wurtzite MgTe, biaxial ε∥ = +1%, (0001) plane / DFT (r2SCAN) / V/N: 34 Å3/atom [experimental value: unstrained MgTe (P63mc): volume = 33.00 Å³/atom (diffraction)]
calcium lead fluoride Ca3PbF8 (Cmmm), biaxial ε∥ = -1.5%, (001) plane / DFT (PBE) / V/N: 15 Å3/atom
CdCl2 (R-3m) / PET-OMat-S+D3(BJ) (machine-learned potential) / V/N: 25 Å3/atom [experimental value: volume = 24.94 Å³/atom (diffraction)]
HfSSe (P2/m), -0.5% [001] uniaxial strain / PET-OMat-S+D3(BJ) (machine-learned potential) / V/N: 23 Å3/atom